half-Heusler LuPdBi (F-43m): theory against experiment

Lattice constant a. Calculations give 6.615 Å with r2SCAN meta-GGA and 6.557 Å with DFT (PBEsol). In the lab it is 6.57 Å (half-Heusler (MgAgAs type), single crystal, X-ray diffraction), 6.568 Å (half-Heusler (MgAgAs type), single crystal, 295 K, single-crystal X-ray diffraction) and 6.566 Å (half-Heusler (MgAgAs type), powder, X-ray diffraction).